First-principles data

| crystal | space group | system | theory | remark | result | measured |
|---|---|---|---|---|---|---|
| Cd1 Pb4 S1 Te4 | R3m | - | PBE0 | - | calculated direct band gap 1.641 eV | - |
| AuCoO2 | R-3m | - | PBEsol | doubtful: the gap is so narrow that the bands may be crossed or inverted | calculated band gap 0.04 eV | - |
| In6BAs7 | R3m | - | r2SCAN | - | lowest q = 0 optical phonon frequency ν_opt (minus sign if imaginary) 26.26 cm^-1 | - |
| Cl2 Cs2 F4 Ti1 | C2/m | - | PBEsol | - | cell length a 11.25 Å; unit-cell parameter b 6.851 Å; c 7.157 Å; crystal density 3.211 g/cc; mean NN distance 2.247 Å; ∠(a, c) of the conventional cell 120.3 ° | - |
| barium copper oxide (Ba2CuO3) | Immm | uniaxial strain ∥ [001]: +1% | r²SCAN+rVV10 | - | average DOS within approximately ±0.2 eV of the Fermi level 0.114 states/eV per atom; elastic strain energy 0.679 meV/atom; uniaxial stress (tension positive) 1.292 GPa | - |
| YHf2B6 | P6/mmm | - | r2SCAN | - | bulk elastic modulus 226 GPa | - |
| LiPtGa | P63/mmc | - | r2SCAN | - | lowest q = 0 optical phonon frequency ν_opt (minus sign if imaginary) -61.29 cm^-1 | - |
| Sc2CrN3 | I4/mmm | - | HSE06 | not the ground state | volume per atom 10.5 Å³ per atom | - |
| tantalum niobium ruthenium nitride (TaNb2RuN4) | P3m1 | - | PBEsol | - | lowest q = 0 optical phonon frequency ν_opt (minus sign if imaginary) -184.0 cm^-1 | - |
| Mg6SeS5 | P-62m | - | PBEsol | without LO-TO splitting | top zone-centre optical mode 404 cm^-1 | - |
| ordered In0.5Ga0.25Al0.25Sb0.75P0.25 | Cm | - | SevenNet-l3i5 (machine-learned potential) | - | Voigt–Reuss–Hill shear modulus 19.20 GPa; Young's modulus E in the Hill approximation 50.33 GPa; maximum phonon frequency at Γ (simulation cell) 307.4 cm^-1; Poisson's ratio from the Hill-averaged bulk and shear moduli 0.310; Vickers hardness predicted by an empirical model 2.900 GPa; longitudinal wave velocity of the polycrystalline aggregate 3.781 km/s | - |
| CaMgAsO4F | C2/c | at 12 GPa | BLYP | - | calculated direct band gap 4.969 eV | - |
| GeSi3 | I-42d | -1.5% uniaxial strain along [100] | GFN1-xTB (tight binding) | - | lowest q = 0 optical phonon frequency ν_opt (minus sign if imaginary) 93.16 cm^-1 | - |
| ordered ZrSi1.5Ge0.5C2 | R3m | P = 6 GPa | r2SCAN | - | cell length a 3.385 Å; crystal density 4.571 g/cc; mean NN distance 1.979 Å; mean distance d_avg of the 4 nearest atoms from the Zr site 2.141 Å | - |
| Sr-Pd-Pt-Sn compound Sr2PdPtSn6 | Amm2 | - | BEEF-vdW | - | average DOS within approximately ±0.2 eV of the Fermi level 0.379 states/eV per atom | - |
| Pd-Ni compound Pd4Ni | I4/mmm | uniaxial [110] strain of +2%, laterally clamped | HSE06 | - | average DOS within approximately ±0.2 eV of the Fermi level 0.487 states/eV per atom; spin polarization around the Fermi energy -60.43 %; maximum spin magnetic moment on a single atom 1.385 Bohr magnetons; elastic strain energy 3.550 meV/atom; uniaxial stress (tension positive) 3.859 GPa | - |
| Cr3Si-type Mo3Al | - | - | r2SCAN | - | average DOS within approximately ±0.2 eV of the Fermi level 0.439 states/eV per atom | - |
| inverse Heusler Fe2CoSi | - | +0.75% isotropic strain within the (001) plane | HSE06 | doubtful: the run may have ended in a false, metastable or unconverged electronic or spin state | average DOS within approximately ±0.2 eV of the Fermi level 0.491 states/eV per atom; spin polarization around the Fermi energy -49.14 %; maximum spin magnetic moment on a single atom 3.042 Bohr magnetons; elastic strain energy -9.443 meV/atom; half-trace of the in-plane stress tensor (compression negative) -0.511 GPa | - |
| rutile HfO2 | - | -2% isotropic strain within the (001) plane | LAK | - | volume per atom 12.3 Å³ per atom | unstrained HfO2 (P21/c): volume = 11.53 Å³/atom (diffraction) |
| TiP | Fm-3m | on the lattice of AlP | TASK | - | average DOS within approximately ±0.2 eV of the Fermi level 0.659 states/eV per atom; Fermi-surface average of vF 5.445 10⁵ m/s | - |
| AgCuZnSiSe4 | I-4 | - | r2SCAN | without LO-TO splitting | top zone-centre optical mode 399 cm^-1 | - |
| HgSnBiAs | I212121 | - | HSE06 | doubtful: it includes the strain energy of another functional's geometry | energy of mixing ΔE_mix (reference states: HgSnAs2 and HgSnBi2, both in space group I-42d) 34.68 meV/atom | - |
| ordered W0.75Mo0.25S1.25Se0.75 | P3m1 | - | r²SCAN+D3(BJ) | without LO-TO splitting | top zone-centre optical mode 467 cm^-1 | - |
| Sc-Ti-In compound ScTiIn | Cmcm | - | HISS | - | volume per atom 21.4 Å³ per atom | - |